Calculated properties

Crystal, Space group, Functional, Calculated energy gap [eV], experiment
AsN9, P21/c, G0W0 with spin-orbit coupling, 5.79, -
BiInS3, Cmc21, DD-RSH-CAM with spin-orbit coupling, 1.83, "BiInS3 (Pnma): band gap = 1.3 eV (film, 500 nm, optical absorption)"
SiPN3, Cc, DFT-HSE06, 5.75, -
Tl2ZrBr6, R-3, DFT-HSE06, 3.56, -
Ga24ReB7N32, P1, DFT-HSE06, 1.80, -
Cu16Ga15CrSe24S8, P1, DFT-HSE06, 0.77, -
ordered Ga0.5Al0.5N, Pna21, DD-RSH-CAM with spin-orbit coupling, 5.05, -
Cd(C4H4N2)(SCN)2, P21/m, DD-RSH-CAM with spin-orbit coupling, 5.39, -
Ag3Ge5P6, I-43m, DFT-HSE06, 0.90, "band gap = 0.76 eV (single crystal, p-type)"
Y3BiCu4W8O32, C2, DFT-HSE06, 2.43, -
double perovskite Ba2ScNbO6, Fm-3m, DFT-HSE06, 4.25, -
NbGe32Si31, P-43m, r²SCANh, 0.77, -